Simulation summary

Within PBE+D3(BJ), WZrS3Se [P3m1] (+1.2% biaxial strain parallel to (0001)) is found to have a mean atomic volume of 20 Å³ per atom.

MgZnSe2 [P-4m2] was studied in PBEsol, where its mean atomic volume equals 24 Å³ per atom.

Pb5C4Ge [R3m] (at a pressure of 2 GPa) was studied in PBEsol, where its mean atomic volume equals 20 Å³ per atom.

Within PBEsol, Hf2ZrTiN4 [P2/m] (-1.5% biaxial strain parallel to (001)) is found to have a mean atomic volume of 11 Å³ per atom.

Mn3NCl3 [Pm-3m] was studied in PW91+U, where its mean atomic volume equals 18 Å³ per atom.

Within PBEsol, TiAs [P63/mmc] is found to have a mean atomic volume of 17 Å³ per atom.

Within RPBE, RuSi2 [Fm-3m] is found to have a mean atomic volume of 15 Å³ per atom.

SnC8Si [Cm] was studied in PET-OMat-S (machine-learned potential), where its mean atomic volume equals 8 Å³ per atom.

Within PBEsol, TiCoNi2Al2 [Amm2] is found to have a mean atomic volume of 12 Å³ per atom.

Within LDA, Al4P3As [Amm2] is found to have a mean atomic volume of 21 Å³ per atom.

hexagonal BaTiO3 (-1% biaxial strain parallel to (0001)) was studied in rigid-ion Morse (force field), where its mean atomic volume equals 13 Å³ per atom. In experiments on unstrained BaTiO3 (P63/mmc), the volume is 13.21 Å³/atom (296 K, diffraction).

WAlN2 [P3m1] (+2.4% biaxial strain parallel to (0001)) was studied in PET-OMAD-S (machine-learned potential), where its mean atomic volume equals 11 Å³ per atom.

Within PBEsol, IrMoO5 [Amm2] is found to have a mean atomic volume of 13 Å³ per atom.

Within PBEsol, SrGe6N8 [Imm2] is found to have a mean atomic volume of 14 Å³ per atom.

Within PBE+U, Cu5MnO4 [Aea2] is found to have a mean atomic volume of 13 Å³ per atom.

Hg2SSe [P3m1] (-1.5% biaxial strain in the (0001) plane) was studied in PET-OMat-S (machine-learned potential), where its mean atomic volume equals 28 Å³ per atom.

Ga4P2AsSb [R3m] was studied in GFN1-xTB (tight binding), where its mean atomic volume equals 24 Å³ per atom.

CoPt2NiAl4 [Amm2] (+4.5% biaxial strain parallel to (001)) was studied in PET-OMat-S (machine-learned potential), where its mean atomic volume equals 14 Å³ per atom.

Within LDA, Cs2CaCl4 [I4/mmm] is found to have a mean atomic volume of 32 Å³ per atom.

Within SevenNet-0 (machine-learned potential), hexagonal InGaO3 [P63/mmc] (+0.5% [0001] uniaxial strain) is found to have a mean atomic volume of 12 Å³ per atom. As measured, unstrained InGaO3 (P63/mmc) has a volume of 11.42 Å³/atom (diffraction).

Within PBE, InSb [Immm] is found to have a mean atomic volume of 28 Å³ per atom. In the lab, InSb (F-43m) shows a volume of 33.85 Å³/atom (diffraction).

MgZn5Se3Te3 [P3m1] was studied in PBE+D3(BJ), where its mean atomic volume equals 26 Å³ per atom.

Within PBE+D3(BJ), In2PAs [Pmn21] is found to have a mean atomic volume of 27 Å³ per atom.

Within SevenNet-l3i5 (machine-learned potential), PdSe [F-43m] is found to have a mean atomic volume of 23 Å³ per atom. Experimentally, PdSe (P42/mbc) has a volume of 19.50 Å³/atom (153 K, diffraction).

TaMoN [I-4m2] was studied in PBEsol, where its mean atomic volume equals 12 Å³ per atom. Measurements on TaMoN (P4/nmm) find a volume of 12.34 Å³/atom (diffraction).

AlP [R-3m] was studied in GFN1-xTB (tight binding), where its mean atomic volume equals 23 Å³ per atom.

Within PET-OMAD-S (machine-learned potential), Ca3CdO4 [Cmmm] (-1.5% [100] uniaxial strain) is found to have a mean atomic volume of 13 Å³ per atom.

Within PET-OMat-S (machine-learned potential), Cr3TaNb2C6 [P-6] is found to have a mean atomic volume of 11 Å³ per atom.

CuZr [Cm] was studied in PBEsol, where its mean atomic volume equals 17 Å³ per atom.

Within PBEsol, SnGe [I-4m2] (+2% uniaxial strain along [110]) is found to have a mean atomic volume of 23 Å³ per atom.

Within rev-vdW-DF2, CdI2-type CoBr2 is found to have a mean atomic volume of 24 Å³ per atom.

ZrNiGe2Si2 [F222] was studied in PBEsol, where its mean atomic volume equals 15 Å³ per atom.